r2SCAN meta-GGA gives hexagonal Cd$_4$P$_2$Se in P$\bar{6}$m2, No. 187 an average volume per atom of 27.8 Å³/atom.
PBEsol+SOC predicts that rhombohedral In$_2$NSe in R$\bar{3}$m, No. 166 has a computed bandgap energy of 0.00 eV.
DFT (PBEsol) predicts that tetragonal HfZr$_2$GeO$_8$ in I$\bar{4}$, No. 82 has an E$_{form}$ of -3.15 eV/atom.
DFT (PBEsol) gives orthorhombic In$_2$GaP$_3$ in Imm2, No. 44 a distance from In to its farthest first-shell neighbor of 2.545 Å.
PBE+U predicts that hexagonal GdRh$_4$C in P6/mmm, No. 191 has a largest single-site spin moment (m$_{max}$) of 6.920 Bohr magnetons.
MACE-MPA-0 (machine-learned potential) predicts that monoclinic ZrSiGeO$_6$ in P2, No. 3 has an average volume per atom of 18.7 Å³/atom.
PBE0 gives zinc telluride a computed direct gap E$_g$,dir of 2.785 eV. When it is measured, the band gap is 2.25 eV (sphalerite, at Γ).
r2SCAN meta-GGA gives cubic BaTiO3 in Pm-3m (+2.4% biaxial strain in the (001) plane, other dimensions held) a computed direct gap E$_g$,dir of 2.188 eV. When unstrained BaTiO3 (Pm-3m) is measured, the band gap is 3.41 eV (thermal gap from high-temperature equilibrium conductivity (above 600 C), conductivity minimum vs PO2).
PET-MAD-S 1.6 (machine-learned potential) gives monoclinic CoNiGeSi in P2$_1$, No. 4 (+2% uniaxial strain along [010]) an E$_{strain}$ of 2.012 meV/atom and an applied uniaxial stress (σ > 0 for tension) of 2.742 GPa.
DFT-LDA predicts that a free-standing 2D crystal of chromium(III) chloride (+3% biaxial strain in its plane) has an ionization potential (IP) of 6.63 eV.
Tersoff (force field) predicts that orthorhombic ordered Si$_{0.5}$Ge$_{0.5}$ in Imm2, No. 44 has a Debye temperature from elastic wave velocities of 449.7 K.
DFT (PBE) predicts that monoclinic Sr$_4$ScNbSe$_8$ in C2/m, No. 12 has a shortest Nb nearest-neighbour distance of 2.552 Å and a distance from Nb to its farthest first-shell neighbor of 2.586 Å.
HSE06@PBE predicts that cubic rubidium chloride in Fm$\bar{3}$m, No. 225 (on the lattice of KCl) has a computed direct gap E$_g$,dir of 6.743 eV. In the lab, unstrained RbCl (rocksalt, Fm-3m) shows a band gap of 8.2 eV (80 K, direct, Γ15(3/2)-Γ1 interband threshold, optical absorption).
DFT (PBEsol) predicts that tetragonal WCoCuAl in P4mm, No. 99 (+1% uniaxial strain along [100]) has a DOS near E$_F$ (about ±0.2 eV) of 0.563 states/eV per atom, an average v$_F$ of 3.591 10⁵ m/s, an E$_{strain}$ of 0.624 meV/atom and an applied uniaxial stress (σ > 0 for tension) of 1.710 GPa.
PBE+D3(BJ) predicts that Ga4SnSiO10 in Amm2 has a computed direct gap E$_g$,dir of 2.709 eV.
MACE-MPA-0 (machine-learned potential) gives CaHfO2 in R3m (remark: without LO-TO splitting) a highest phonon wavenumber at q = 0 (without LO–TO splitting) of 464 1/cm.
PET-OMat-S (machine-learned potential) predicts that orthorhombic Li$_{12}$Ga$_4$SO$_{11}$ in Amm2, No. 38 (remark: without LO-TO splitting) has a highest phonon wavenumber at q = 0 (without LO–TO splitting) of 675 1/cm.
DFT (PBEsol) gives La2GaAlO6 in R-3 (on the lattice of In2GaAlO6) a directional harmonic mean hole mass ⟨1/m$_h$*⟩⁻¹ of 1.160 mₑ.
SevenNet-l3i5 (machine-learned potential) predicts that orthorhombic PtSi in Pnma (-3.6% biaxial strain in the (001) plane) has an average volume per atom of 15.0 Å³/atom. Measurements on unstrained PtSi (Pnma) find a volume of 14.95 Å³/atom (diffraction).
optB88-vdW predicts that orthorhombic strontium chloride in Pnnm, No. 58 (on the lattice of CaCl2) (remark: without LO-TO splitting) has a highest phonon wavenumber at q = 0 (without LO–TO splitting) of 270 1/cm.
PET-OMat-S (machine-learned potential) predicts that monoclinic YSc$_4$GaN$_6$ in Cm, No. 8 has a lowest zone-centre optic mode frequency (negative when imaginary) of -103.6 1/cm.
GFN1-xTB (tight binding) predicts that BAs in Fm-3m has a polycrystalline shear modulus in the Voigt-Reuss-Hill approximation of 82.25 GPa, an isotropic Young's modulus in the Voigt–Reuss–Hill (VRH) scheme of 210.8 GPa, an elastic stiffness constant C$_{11}$ of 297.6 GPa, an elastic stiffness constant C$_{12}$ of 92.32 GPa, an elastic stiffness constant C$_{44}$ of 70.88 GPa and a Poisson's ratio from the Hill-averaged bulk and shear moduli of 0.281. As measured, BAs (cubic, F-43m) has a Young's modulus of 388 GPa (single crystal) and a Poisson's ratio of 0.22. As measured, BAs (zinc blende, F-43m) has a shear modulus of 128 GPa (single crystal, from measured elastic constants).
DFT (PBE) gives rhombohedral ordered NaTa$_{0.5}$Nb$_{0.5}$O$_3$ in R3, No. 146 a conduction-band effective mass of 0.66 mₑ.
SevenNet-0 (machine-learned potential) predicts that monoclinic Zr$_2$SiN$_4$ in Cc, No. 9 has a bulk modulus B of 150 GPa.